Q: What does GGA-PBEsol give for Ca₂O₆SiTi (P4/mmm, #123)?
A: The bulk modulus K is 202 GPa.
Experiment gives Ca2O6SiTi (Fm-3m) a bulk modulus of 185 GPa (in situ X-ray diffraction equation of state).

Task: estimate the MACE-MPA-0 (machine-learned potential) result for MnNi₆Pt (P4/mmm, #123).
Answer: bulk modulus K 196 GPa

Q: What does rev-vdW-DF2 give for gallium(III) nitride (P6̄m2, #187)?
A: The bulk modulus K is 88 GPa.
In the lab, GaN (hexagonal, P63mc) shows a bulk modulus of 193 GPa (isotropic Voigt average from measured single-crystal stiffnesses).

Task: estimate the GFN1-xTB (tight binding) result for B2NP (P3m1).
Answer: bulk modulus K 218 GPa

Q: What does rVV10 give for O₆SnSr₂Ti (P4/mmm, #123)?
A: The bulk modulus K is 159 GPa.

Task: estimate the SevenNet-l3i5 (machine-learned potential) result for O₆RuSr₂Zr (P4/mmm, #123).
Answer: bulk modulus K 167 GPa

Q: What does DFT-LDA give for ClCsO₃ (R3m, #160)?
A: The bulk modulus K is 26 GPa.

Q: What does SevenNet-0 (machine-learned potential) give for ZrVCl6 (Fm-3m) (remark: not the ground state)?
A: The bulk modulus K is 31 GPa.